Calculated properties

crystal & space group & experimental value & theory & result \\
\hline
Sr$_4$Hf$_3$O$_{10}$ & I4/mmm, tetragonal & - & HSE06 hybrid DFT & calculated least direct gap 5.53 eV \\
Sr2(NO3)(OH)3 & P-62m & - & HSE06 hybrid DFT & calculated least direct gap 5.16 eV \\
AlTa$_3$O$_9$ & P$\bar{6}$c2, hexagonal & - & HSE06 hybrid DFT & calculated least direct gap 5.96 eV; calculated band gap with spin-orbit coupling 5.78 eV \\
Ge$_2$V$_3$O$_8$ & Cmce, orthorhombic & - & HSE06 hybrid DFT & calculated least direct gap 1.64 eV; density 5.05 g/cm³; energy above competing phases 29 meV/atom \\
RbBiS$_2$ & R$\bar{3}$m, rhombohedral & band gap 1.36 eV (300 K, thermal gap) & HSE06 hybrid DFT & calculated least direct gap 2.46 eV; calculated band gap with spin-orbit coupling 1.49 eV \\
ordered Mg$_{0.5}$Cd$_{0.5}$Te & P$\bar{4}$m2, tetragonal & - & HSE06 hybrid DFT & calculated least direct gap 2.37 eV \\
Rb$_2$Na(CO$_3$)F & C2, monoclinic & - & HSE06 hybrid DFT & calculated least direct gap 5.56 eV \\
N$_2$H$_2$O$_2$ & C2/c, monoclinic & - & HSE06 hybrid DFT & calculated least direct gap 5.16 eV \\